Simulation summary

| crystal | symmetry | functional | result | measured |
|---|---|---|---|---|
| Sr5Mn2O9 | Cm | r²SCAN+U | heat of formation -2.68 eV atom⁻¹ | - |
| KHSO4 | Pna21 | DD-r²SCANH | smallest vertical gap relative to the band gap Eg, both from DD-r2SCANH 0.03 eV | - |
| Ra2PbFeO6 | P4mm | DFT (r2SCAN) | maximum local magnetic moment 2.74 Bohr magnetons; spontaneous magnetization 0.00 T; abs((N_↑ − N_↓)/(N_↑ + N_↓)) at EF 0.0 %; E(lowest non-FM order) − E(FM) -49 meV per magnetic atom | - |
| HoO(OH) | R3m | r²SCAN+rVV10 | volume 12.4 Å³/atom | - |
| Sb2Te3 | Cmcm | rev-vdW-DF2 | theoretical electronic band gap 0.00 eV | Sb2Te3 (rhombohedral tetradymite-type, R-3m): band gap 0.24 eV (300 K, tunnelling spectroscopy) |
| Y6CoBi2 | P21/c | DFT (r2SCAN) | magnetic moment per atom 0.00 μB/atom | - |
| NaCaFe4P4 | P4/mmm | r²SCAN+rVV10 | volume 14.3 Å³/atom | - |
| RbNiFeF7 | Pc | r²SCAN+U | theoretical electronic band gap 1.74 eV | - |
| LiGaSnF6 | R3 | DFT (r2SCAN) | theoretical electronic band gap 5.04 eV | - |
| ScMgNiAl | C2/m | DFT (r2SCAN) | calculated density 3.72 g cm⁻³; signed distance to the hull of all other phases (positive above) 71 meV per atom; cohesive energy of the solid 3.90 eV atom⁻¹; D(EF) 0.59 per eV per atom | - |
| RbLiSn2 | Fd-3m | DFT (PBE) | magnetic moment per atom 0.00 μB/atom | - |
| CeSi2 | P6/mmm | DFT (r2SCAN) | shear modulus 52 GPa; Young's modulus 132 GPa | - |